Q: What does HSE06+D3(BJ) give for a sheet of Sn4PtS5Se5 [Cm] (1 layer)?
A: The calculated min. direct gap is 1.804 eV.

Q: What does HISS give for a free-standing 2D crystal of SrBiSe2F [No. 129] (1 layer)?
A: The calculated min. direct gap is 1.205 eV and the mh* (harmonic average over directions) is 0.088 m₀.

Q: What does DFT-HSE06 give for BaScAuTe3 [No. 11]?
A: The calculated min. direct gap is 0.854 eV.

Task: estimate the HSEsol result for SrMgZn2F8 [No. 65].
Answer: calculated min. direct gap 7.158 eV

Q: What does HSE06+D3 give for a free-standing 2D crystal of BiScTe3 [No. 160] (1 layer)?
A: The calculated min. direct gap is 0.948 eV.

Q: What does r2SCAN+rVV10 give for Hf2SnS6 [No. 162]?
A: The calculated min. direct gap is 1.372 eV.

Q: What does DFT-HSE06 give for ZnCN2(110) surface [No. 122] (9.3 Å film)?
A: The calculated min. direct gap is 4.916 eV.

Q: What does DFT-HSE06 give for MgLa2SnO6(11-20) surface [No. 148] (5.7 Å film)?
A: The calculated min. direct gap is 4.410 eV.

Q: What does DFT-PBEsol give for SrTe [P63/mmc]?
A: The calculated min. direct gap is 1.927 eV.
In the lab, SrTe (Fm-3m) shows a smallest direct gap of 3.6 eV (optical spectroscopy).

Task: estimate the DFT-HSE06 result for Pb3CdS2Se2(10-10) surface [No. 166] (3.6 Å film).
Answer: calculated min. direct gap 0.746 eV

Q: What does SCAN+rVV10 give for BiAsS3 [Pnma]?
A: The calculated min. direct gap is 1.158 eV.

Task: estimate the HSE12s result for In4Se3S [No. 10].
Answer: calculated min. direct gap 1.431 eV and mh* (harmonic average over directions) 0.333 m₀